DFT results

When PbSn₃Cs₄Br₁₂ (No. 87) is calculated with MACE-MPA-0 (machine-learned potential), the volume is 41 Å³/atom.
When In₂AgMnS₄ (No. 121) is calculated with MACE-MPA-0 (machine-learned potential), the volume is 25 Å³/atom.
We ran PBEsol on Pd2Pb (Pnma) and found that its volume is 18 Å³/atom.
When InAgCa₂Se₄ (No. 121) is calculated with PBEsol, the volume is 31 Å³/atom.
We ran rVV10 on uranyl fluoride (UO₂F₂) (No. 166) and found that its volume is 16 Å³/atom. In the lab, it shows a volume of 16.03 Å³/atom (diffraction).
When HfTi2N2 (Immm) is calculated with PBEsol, the volume is 12 Å³/atom.
When V₂CGe (No. 160) is calculated with SevenNet-l3i5 (machine-learned potential), the volume is 12 Å³/atom.
When K₂FrH₃ (No. 164) is calculated with PET-MAD-S 1.6+D3(BJ) (machine-learned potential), the volume is 26 Å³/atom.
When BaTaSe3 (P63/mmc) is calculated with MACE-MPA-0 (machine-learned potential), the volume is 26 Å³/atom.
When Mg2Pd3Sn2 (R3m) is calculated with r2SCAN, the volume is 18 Å³/atom.
We ran PBEsol on V₅S₄ (No. 87) and found that its volume is 14 Å³/atom. As measured, V5S4 (I4/m) has a volume of 14.47 Å³/atom (diffraction).
We ran r2SCAN on Al₃CuCoRhHf₃ (No. 174) and found that its volume is 16 Å³/atom.
When ordered Ba₀.₇₅Sr₀.₂₅LaNSe (No. 1) is calculated with PBEsol, the volume is 29 Å³/atom.
When ordered Cd₀.₇₅Hg₀.₂₅S (No. 38) is calculated with TM, the volume is 27 Å³/atom.
We ran PBEsol on CdCsAs (No. 129) and found that its volume is 31 Å³/atom.
When ZnYIn (No. 189) is calculated with PET-OMAD-S (machine-learned potential), the volume is 22 Å³/atom.
When Al₄Pt₂W (No. 12) is calculated with PET-OMat-S (machine-learned potential), the volume is 16 Å³/atom.
When Cu₉ScCa₂ (No. 12) is calculated with PBEsol, the volume is 15 Å³/atom.
When WNb₃Se₈ (No. 8) is calculated with r2SCAN+D3(BJ), the volume is 22 Å³/atom.
We ran PBEsol on NiPd5C2 (C2) and found that its volume is 12 Å³/atom.
When fluorite protactinium dioxide is calculated with PET-OMat-S (machine-learned potential), the volume is 14 Å³/atom. Experimentally, it has a volume of 13.90 Å³/atom (diffraction).
We ran SCAN+rVV10 on ordered LaZr₀.₂₅Ti₀.₇₅Si (No. 121) and found that its volume is 23 Å³/atom.
We ran PBEsol on Ag2ZnZrSe4 (Fmm2) and found that its volume is 26 Å³/atom.
We ran r2SCAN on In₂AuNiPd (No. 156) and found that its volume is 18 Å³/atom.